Computed values

Formula & Space group & Case & Functional & Remark & Result & observed \\
\hline
B2NP & - & (11-20)-oriented film, ~7 Å thick, indexed on the ordered crystal's axes & HSE06@PBE & - & EA 4.4 eV & - \\
VMoN2 (11-20) surface & P-6m2 & d_slab = 8.5 Å & DFT-LDA & - & density of electronic states g(E) within roughly 0.2 eV on either side of the Fermi level 0.466 states/eV per atom & - \\
Al2NP (11-20) surface & P3m1 & d_slab = 5.2 Å & MACE-MPA-0+D3(BJ) (machine-learned potential) & - & surface formation energy 1.2 J/m2 & - \\
lanthanum yttrium oxide (001) surface & C2/m & d_slab = 22.9 Å & r2SCAN meta-GGA & - & EA 1.2 eV & - \\
Tl2O & R-3m & sheet, 4 layers & rVV10 & - & ionisation energy 4.8 eV & - \\
Ga3AsN2 & I-4m2 & - & DFT (PBEsol) & - & cell volume per atom 15 Å³/atom & - \\
beta-Si3N4 & P63/m & (0001) surface, 7.3 Å film & PET-OMat-S (machine-learned potential) & - & surface formation energy 2.7 J/m2 & Si3N4 (phase not stated): mean surface energy = 1.8 J/m² (clean powder surface) \\
B3 aluminium phosphide (110) surface & - & d_slab = 5.8 Å & DFT-LDA & - & computed energy gap 0.3 eV & bulk AlP (F-43m): band gap = 2.4 eV (300 K) \\
AuAlAsBr (010) surface & Cc & d_slab = 22.8 Å & r2SCAN+D4 & - & ionisation energy 5.4 eV & - \\
SnSSe & P21/m & isolated sheet, 2-layer slab & r2SCAN meta-GGA & - & ionisation energy 6.3 eV & - \\
MgZnAl4S8 & F-43m & - & DFT (PBE) & doubtful & harmonic mean of the directional hole effective masses 0.729 m₀ & - \\
TaWSi4 & - & (010)-oriented film, ~8 Å slab cut parallel to {001} of the tetragonal parent structure, with Ge occupying the outermost Si sites & LDA (VWN) & doubtful & density of electronic states g(E) within roughly 0.2 eV on either side of the Fermi level 0.441 states/eV per atom & - \\
Sn4GeSeTe4 (11-20) surface & R3m & d_slab = 6.5 Å & DFT (PBEsol) & - & EA 4.2 eV & - \\
Mg3B2O6 & Pnnm & Cu-on-Mg substitution (site 2 of 2), 1 out of 12 & PET-OMat-S (machine-learned potential) & - & substitutional energy 5.0 eV & - \\
In2SbAs & P-4m2 & Sn-on-In substitution, 1 out of 16 & PET-OMAD-S (machine-learned potential) & - & substitutional energy 0.3 eV & - \\
yttrium monochloride & R-3m & isolated sheet, 1-layer-thick film & DFT-LDA & - & density of electronic states g(E) within roughly 0.2 eV on either side of the Fermi level 1.744 states/eV per atom & - \\
Ta2NbAl9 & C2/m & - & PET-OMat-S (machine-learned potential) & - & polycrystalline shear modulus in the Voigt-Reuss-Hill approximation 90.40 GPa; Young's modulus (Voigt–Reuss–Hill average) 219.6 GPa & - \\
AlGaAs2 & I-4m2 & - & r2SCAN+rVV10 & - & computed largest eigenvalue gap in the neighborhood of the Fermi level 1.229 eV; computed energy gap between occupied and unoccupied states 1.229 eV & - \\
Al3GaP4 & P-43m & - & DFT (PBE) & - & computed energy gap 1.7 eV & - \\
KCuMnS2 & I-4m2 & - & WC & - & largest atomic spin magnetic moment 4.267 μB & - \\
WHfTi2O8 & P2 & - & revPBE & doubtful: it includes the strain energy of another functional's geometry & formation energy -2.6 eV atom⁻¹ & - \\
ilmenite-type LN & - & - & MACE-MPA-0 (machine-learned potential) & - & cell volume per atom 12 Å³/atom & volume = 11.26 Å³/atom (diffraction) \\
CaAgP & P-62m & - & r2SCAN+rVV10 & - & cell volume per atom 20 Å³/atom & volume = 19.93 Å³/atom (diffraction) \\
hexagonal-diamond Ge & P63/mmc & - & RPBE & - & cell volume per atom 25 Å³/atom & Ge (Fd-3m): volume = 22.64 Å³/atom (298 K, diffraction) \\
Hf2P3I3 & Pm & sheet, 3 layers & PBE+D3(BJ) & doubtful: differences from other cells or methods may come from unequal k-meshes, smearings or other settings & energy of cleavage 0.5 J/m2 & - \\
MnP-type palladium monogermanide (001) surface & - & d_slab = 9.3 Å & r2SCAN meta-GGA & - & density of electronic states g(E) within roughly 0.2 eV on either side of the Fermi level 0.469 states/eV per atom & - \\
CdInGaSe4 & I-4 & - & HSE06@PBE & - & computed energy gap 1.8 eV & - \\
KNa2BN2 & I4/mmm & Pb-on-Na substitution, 1 out of 10 & DFT (PBEsol) & - & substitutional energy 2.8 eV & - \\
Cd5SeTe4 & R3m & (11-20) surface, 9.2 Å film & HSE06 hybrid DFT & - & computed energy gap 2.1 eV & bulk Cd5SeTe4 (alloy, F-43m): band gap = 1.43 eV (photoluminescence) \\
GeSb2SeTe3 & R3m & isolated sheet, 1-layer-thick film & rev-vdW-DF2 & doubtful & ionisation energy 4.9 eV & - \\
zirconium titanate (110) surface & Pmc21 & d_slab = 3.6 Å & DFT (PBE) & - & ionisation energy 7.3 eV & - \\
As2Se3 & P21/c & - & HSE06 hybrid DFT & doubtful: the k-points may have missed a band edge, or a crossing of bands & computed energy gap 1.6 eV & band gap = 1.8 eV \\